DFT results

## MnNiPb2Y2 in P-4m2
r2SCAN results
density of states at the Fermi level: 0.256 states/eV per atom
spin polarisation near the Fermi level: 2.31 %
largest spin moment on one atom: 3.970 μB

## Na2TaNbO6 in P4/mmm, -4.5% uniaxial strain along [100]
PET-OMat-S (machine-learned potential) results
energy relative to the unstrained cell: 37.38 meV/atom
uniaxial stress, positive in tension: -22.31 GPa

## NaLiTa2O6 in R3
RPBE results
remark: doubtful: it includes the strain energy of another functional's geometry
formation energy: -2.5 eV/atom

## Ge4PdPt3 in Pm, -1% uniaxial strain along [010]
PBE results
volume: 17 Å³/atom

## Al2AsGaP2 in Imm2
PBEsol results
lowest optical phonon at the zone centre (negative if imaginary): 97.84 cm⁻¹
mean electronic relative permittivity: 9.596
long-wavelength refractive index (mean over directions): 3.098

## Ba3CoInO6 in R-3c
PBE+U results
net magnetic moment: 0.0 μB/atom

## CSi5Sn2 in Cmm2
PBE0 results
remark: doubtful: the k-points may have missed a band edge, or a crossing of bands
theoretical smallest direct gap: 0.412 eV

## C5Ta4W in I4/m, +1.5% uniaxial strain along [001]
PET-OMAD-S (machine-learned potential) results
volume: 11 Å³/atom

## MgZrO3 (magnesium zirconium trioxide) in Pnma
PBEsol results
density: 4.773 g/cm³
mean distance to the nearest neighbour: 2.048 Å
lattice constant a: 5.477 Å
lattice constant b: 7.819 Å
lattice constant c: 5.315 Å
mean distance from the Mg site to its 3 nearest neighbours: 2.042 Å

## Ge3Pb2Si in Cm
PBE results
elastic Debye temperature: 216.7 K

## InF3 (indium trifluoride) in R-3c
HSE06@PBE results
theoretical smallest direct gap: 6.300 eV
measured: band gap 8.2 eV

## AlBi2FeO6 in R3, +0.75% biaxial strain in the (0001) plane
LDA results
net magnetic moment: 0.5 μB/atom

## HfO8Zr3 in Pm-3m
RPBE results
remark: doubtful: it includes the strain energy of another functional's geometry
formation energy: -3.2 eV/atom

## Fe3Ni2 in Fmmm
PET-OMat-S (machine-learned potential) results
remark: without LO-TO splitting
highest zone-center phonon frequency: 302 cm-1

## α-AlF3 in R-3c, at 8 GPa
PBE results
lattice constant a: 4.664 Å
lattice constant c: 12.56 Å
density: 3.535 g/cm³
mean distance to the nearest neighbour: 1.804 Å
shortest distance from Al to its first shell of neighbours: 1.804 Å
longest distance from Al to its first shell of neighbours: 1.804 Å
measured: AlF3 (D0_14, R-3c) at ambient pressure: a = 4.92, c = 12.48 Å; AlF3 (R-3c) at ambient pressure: density 3.07 g/cm³ (288 to 298 K)

## O8Si3Sn in C2/m, -3% biaxial strain in the (010) plane
r2SCAN results
theoretical smallest direct gap: 4.658 eV

## 2H-tungsten(IV) selenide in P63/mmc, +3% biaxial strain in the (0001) plane, other dimensions held
GFN1-xTB (tight binding) results
energy relative to the unstrained cell: 20.64 meV/atom
mean in-plane stress, positive in tension: 5.506 GPa

## HfTi2N2O in I4mm, -1.5% biaxial strain in the (001) plane
LDA results
density of states within about 0.2 eV of the Fermi level: 0.429 states/eV per atom
energy relative to the unstrained cell: 10.42 meV/atom
mean in-plane stress, positive in tension: -11.09 GPa

## Rb2Te in P63/mmc, at 6 GPa
GW (G0W0 from LDA) results
theoretical smallest direct gap: 3.382 eV

## PdPtS2 in P-3m1
SevenNet-0 (machine-learned potential) results
remark: doubtful: the cell is unstable against strain in DFT
elastic constant C11: 111.9 GPa
elastic constant C12: 145.0 GPa
elastic constant C13: 119.6 GPa
elastic constant C33: 247.2 GPa
elastic constant C44: -36.47 GPa

## InN3ScY in P3m1, +3% biaxial strain in the (0001) plane
PET-OMAD-S (machine-learned potential) results
volume: 13 Å³/atom

## BaHfO6SrTi in P42/mmc
PBE results
density: 6.683 g/cm³
mean distance to the nearest neighbour: 2.183 Å
lattice constant a: 5.758 Å
lattice constant c: 8.204 Å

## AgAs2MnSr in I-4m2
PET-OMat-S (machine-learned potential) results
volume: 22 Å³/atom

## Bi3Hg in Pm-3m
MACE-MPA-0 (machine-learned potential) results
formation energy: 0.1 eV/atom

## AlGa3In2P6 in Cm
PET-OMAD-S (machine-learned potential) results
bulk modulus: 73 GPa

## Eu2InTl2 in Pbam
PBE+U results
volume: 33 Å³/atom

## InNiSn in F-43m
PBEsol results
lowest optical phonon at the zone centre (negative if imaginary): 141.4 cm⁻¹

## NaHSO4 (sodium acid sulfate) in P21/c, +3.6% shear strain between [100] and [010]
MACE-MPA-0+D3(BJ) (machine-learned potential) results
energy relative to the unstrained cell: 1.104 meV/atom
shear stress: 0.819 GPa

## Ga2SeTe in P3m1, at 4 GPa
HSE06@PBE results
theoretical band gap: 0.7 eV
measured: GaTe0.5Se0.5 (alloy, monoclinic, C2/m): band gap 1.8 eV (nanostructure, photoluminescence)

## FHZr2 in P-4m2
MACE-MPA-0 (machine-learned potential) results
remark: doubtful: it relaxed to a cell whose proportions differ from the given one's by over 8%; without LO-TO splitting
highest zone-center phonon frequency: 1197 cm-1

## fcc nickel
PBEsol results
elastic constant C44: 149.4 GPa
largest spin moment on one atom: 0.624 μB
transverse speed of sound in a polycrystal: 3.401 km/s
elastic Debye temperature: 518.4 K
measured: C44 123.5 GPa (single crystal, 298 K), ordered moment 0.6 μB (fcc, for Ni, 0 K, neutron diffraction), transverse speed of sound 3 km/s (approximate), Debye temperature 456 K (calorimetric, low-temperature limit)

## Al2BiIn2P3 in Pm
WC results
remark: doubtful: it includes the strain energy of another functional's geometry
formation energy: -0.2 eV/atom